Simulation summary

formula, space group, case, functional, remark, result, expt.
rhombohedral Zn₂Ni₃As, R3̄m, -, r²SCAN, -, formation energy from the elements -0.16 eV/atom, -
tetragonal AlB₂P₂As, I4̄m2, "(100) biaxial strain, ε = +3%", PBEsol, -, cell volume per atom 15.7 Å^3/atom, -
monoclinic ZrS₂Br₂, C2/m, "(001) biaxial strain, ε = -1%", r2SCAN+D3(BJ)-ATM, -, strain-induced change in total energy 1.456 meV/atom; half-trace of the in-plane stress tensor (compression negative) -0.886 GPa, -
tetragonal NaTaN₂, I4̄2d, -, HSE06, -, theoretical bandgap 3.76 eV, -
monoclinic HfO2, P21/c, at 6 GPa, PET-OMAD-S (machine-learned potential), -, B_0 201 GPa, HfO2 (P21/c): bulk modulus 195 GPa (X-ray diffraction under pressure)
V3Cu2, I4/mmm, at 4 GPa, r²SCAN, -, electronic DOS in a window of about ±0.2 eV centered on the Fermi energy 0.686 states/eV per atom, -
orthorhombic CsMgAgS₂, Cmme, -, HSE06, -, formation energy from the elements -1.14 eV/atom, -
hexagonal Hf₄ZnInN₂, P6̄m2, -, SevenNet-0 (machine-learned potential), without LO-TO splitting, top zone-centre optical mode 444 cm⁻¹, -
rhombohedral K₄CdAs₂, R3̄m, -, PBEsol, -, Voigt–Reuss–Hill shear modulus 7.82 GPa; Hill-averaged Young's modulus 20.16 GPa; second-order elastic constant C11 28.67 GPa; second-order elastic constant C12 9.33 GPa; second-order elastic constant C13 7.50 GPa; second-order elastic constant C33 38.47 GPa, -
monoclinic Sr₂Sn₄Te₅S, C2/m, -, SOGGA, -, directional harmonic mean hole mass ⟨1/m_h*⟩⁻¹ 0.110 m_0, -
HfSnO4, I-4m2, -, SevenNet-0+D3(BJ) (machine-learned potential), -, cell volume per atom 14.1 Å^3/atom, -
rhombohedral In₂Al₃As₂Sb₃, R3m, "(0001) biaxial strain, ε = -4.5%", HSE06, -, cell volume per atom 27.1 Å^3/atom, -
tetragonal LiGaSe₂, I4̄2d, -, HISS, -, "theoretical direct gap E_g,dir 3.600 eV", "band gap 3.4 eV (powder, optical band gap)"
hexagonal Sc₂ZnAl₃, P6₃/mmc, -, vdW-DF3-opt2, -, cell volume per atom 17.4 Å^3/atom, -
monoclinic SbTe₂, C2/m, in the AsTe₂ lattice, PET-OMat-S (machine-learned potential), -, lowest optical phonon frequency at Γ (imaginary shown as negative) 37.36 cm⁻¹, -
tetragonal RhPtIrAl₃, P4mm, -, LDA, -, formation energy from the elements -1.02 eV/atom, -
tetragonal RbP₃, I4/mcm, -, BEEF-vdW, -, cell volume per atom 36.3 Å^3/atom, -
BaZrS3, C2/m, -, r2SCAN+SOC, -, electron effective mass 0.29 m_0, -
beta-MoB, -, "(001) in-plane biaxial strain of +1.6%, no out-of-plane cell relaxation", r²SCAN, without LO-TO splitting, top zone-centre optical mode 685 cm⁻¹, -
tetragonal LaRhP, I4₁md, -1.6% [110] uniaxial strain, r²SCAN, -, theoretical bandgap 0.00 eV, "unstrained LaRhP (I41md): band gap 0 eV (a metal, no gap)"
tetragonal MgAl₂Te₄, I4̄, -, r²SCAN, -, cell volume per atom 32.9 Å^3/atom, -
cubic YbPdLi₄, F4̄3m, -, r2SCAN+SOC, doubtful, electronic DOS in a window of about ±0.2 eV centered on the Fermi energy 1.669 states/eV per atom, -
rhombohedral CsRb₂TlCl₆, R3, -, r²SCAN, -, lowest optical phonon frequency at Γ (imaginary shown as negative) 38.88 cm⁻¹; average ε_∞ 2.535; orientationally averaged refractive index in the long-wavelength limit 1.592; double refraction (n_e − n_o) -0.007, -
tetragonal Pd₅In, P4/mmm, in the Au₅In lattice, OFR2, -, electronic DOS in a window of about ±0.2 eV centered on the Fermi energy 1.159 states/eV per atom, -